FePtCo2Pd8 [Pm, No. 6] by r2SCAN -> volume 14.3 Å³ per atom
CVMo [P-3m1, No. 164], 4 + 4 superlattice by AM05 -> volume 11.5 Å³ per atom
ordered Ge0.25Si0.75 [I-42d, No. 122] by r2SCAN -> volume 20.7 Å³ per atom
Hf2C [P-3m1, No. 164] by r2SCAN -> volume 16.4 Å³ per atom
CaNiSnGe2 [I4mm] by r2SCAN -> volume 20.0 Å³ per atom
Hf2AgN [P63/mmc, No. 194] by r2SCAN -> volume 16.1 Å³ per atom
Pb4Cd2Se3S3 [Pmmn, No. 59], 2 + 2 superlattice by HSE06 -> volume 25.9 Å³ per atom
Hf2CoNi [P21/m, No. 11] by MACE-MPA-0 (machine-learned potential) -> volume 16.1 Å³ per atom
Pt2Cu3Au3 [P2/m, No. 10], 1 + 1 superlattice by PET-OMAD-S (machine-learned potential) -> volume 14.4 Å³ per atom
Ta2Zr2In2AlGa [P4mm, No. 99], 3 + 3 superlattice by HSE06 -> volume 18.9 Å³ per atom
TiB [Cmcm, No. 63] by r2SCAN -> volume 10.6 Å³ per atom; vs experiment: TiB (Pnma): volume = 10.67 Å³/atom (diffraction)
NiGe2 [Fm-3m] by rSCAN -> volume 15.3 Å³ per atom